Computed values

TiRuO4 (Cmmm) by DFT (r2SCAN) => largest site-resolved magnetic moment 1.05 Bohr magnetons, saturation magnetisation μ_0M_s 0.00 T, magnitude of the spin polarization at the Fermi level 0.0 %, lowest energy among non-FM spin configurations, referenced to FM -84 meV per magnetic atom
I₂La₂Te (R3̄m) by r2SCAN+rVV10 => net spin moment 0.0 μB/atom
BaLaNiO₆Ru (F4̄3m) by DFT (r2SCAN) => net spin moment 0.5 μB/atom
CaCu4Al8 (I4/mmm) by DFT (r2SCAN) => V/N 15 Å^3/atom
CaMn₂NiO₅ (P2₁/m) by DFT (r2SCAN) => heat of formation -2.1 eV per atom
IO₂Pa (P3̄m1) by hybrid DFT (HSE06) => calculated bandgap 1.7 eV
F₃FeNa₄O₂ (P3m1) by r2SCAN+U => largest site-resolved magnetic moment 4.04 Bohr magnetons, saturation magnetisation μ_0M_s 0.00 T, lowest energy among non-FM spin configurations, referenced to FM -1 meV per magnetic atom
CoFe₃O₉Sc₂ (Cm) by r2SCAN+U => heat of formation -2.3 eV per atom
FeSc₆Te₂ (P6̄2m) by DFT (r2SCAN) => shear modulus G 42 GPa, Young's modulus 106 GPa
B₂BeC₂ (Cc) by hybrid DFT (HSE06) => heat of formation -0.1 eV per atom
CaCl₃Cs (P6₃/mmc) by r2SCAN+rVV10 => net spin moment 0.0 μB/atom
B₂BaMnO₆ (R3̄) by r2SCAN+rVV10 => compression modulus 120 GPa
BiNaO₆Ti₂ (P4mm) by r2SCAN+rVV10 => heat of formation -2.7 eV per atom
ordered Na₂Se₀.₇₅S₀.₂₅ (R3̄m) by hybrid DFT (HSE06) => calculated bandgap 3.0 eV
Li5Cr3O8 (C2) by DFT (r2SCAN) => largest site-resolved magnetic moment 2.01 Bohr magnetons, saturation magnetisation μ_0M_s 0.61 T, lowest energy among non-FM spin configurations, referenced to FM 6 meV per magnetic atom
PSBr3 (Pnma) by r2SCAN+D4 => V/N 34 Å^3/atom
Cs₂I₇Ta (Fm3̄m) by r2SCAN+rVV10 => net spin moment 0.0 μB/atom
SrBeNCl (Cmce) by hybrid DFT (HSE06) => calculated minimum direct band gap 3.06 eV
AlBO₃ (C2/c), NSP calculation by DFT (PBE) => V/N 8 Å^3/atom [experiment: AlBO3 (R-3c): volume 7.91 Å³/atom (diffraction)]
FLiO₄V₄ (P2₁/m) by r2SCAN+U => V/N 10 Å^3/atom
As₁₄Ni₃Th₇ (Imm2), compare: mixture by DFT (LDA) => band gap calculated within the local density approximation 0.00 eV
CoBr₂·2H₂O (C2/m) by r2SCAN+rVV10 => heat of formation -0.9 eV per atom
Ba₂GdKO₄ (I4̄2m) by DFT (r2SCAN) (remark: the magnetic order is undecided) => largest site-resolved magnetic moment 6.81 Bohr magnetons, saturation magnetisation μ_0M_s 0.55 T, lowest energy among non-FM spin configurations, referenced to FM 0.0 meV per magnetic atom
La2Dy4O9 (Cm) by DFT (r2SCAN) (remark: 4f moments left out) => net spin moment 0.0 μB/atom